Simulation summary

[r2SCAN] In3Ga2B2P7 (space group R3m): lowest Γ-point phonon frequency excluding acoustic modes (imaginary reported as negative) = 39.33 cm-1
[PBEsol] KScS2 (space group R-3m): volume = 22 Å^3/atom [experiment: volume = 22.76 Å³/atom (292 K, diffraction)]
[MACE-MPA-0 (machine-learned potential)] YPdCu4 (space group R3m), on the lattice of YPdAu4 (remark: without LO-TO splitting): maximum zone-center phonon frequency (no LO-TO splitting) = 169 cm-1
[PBE0+SOC] ZnSnO3 (space group Amm2): calculated E_g^dir = 2.937 eV, shear modulus (VRH average) = 26.63 GPa, E_VRH = 72.57 GPa, ν (Hill average) = 0.362, longitudinal wave velocity of the polycrystalline aggregate = 5.172 km/s, S-wave velocity of the polycrystalline material = 2.403 km/s [experiment: ZnSnO3 (R-3): optical gap = 3.7 eV (at an unstated temperature, by optical absorption)]
[HSE06] Ti5Cu (space group Cmmm), on the lattice of V5Cu: mean density of states in a window of roughly ±0.2 eV centred on E_F = 0.854 states/eV per atom
[PBEsol] ordered Ge0.5Si3.5C (space group R3m), -3% biaxial strain in the (0001) plane: volume = 16 Å^3/atom
[PBEsol] ordered ThSi0.75Ge0.25Se (space group C2/m): S-wave velocity of the polycrystalline material = 2.604 km/s, Debye temperature from elastic constants = 303.4 K
[r2SCAN+D3(BJ)] Ag3SF (space group R3): hole eff. mass (directional harmonic avg.) = 1.051 m_0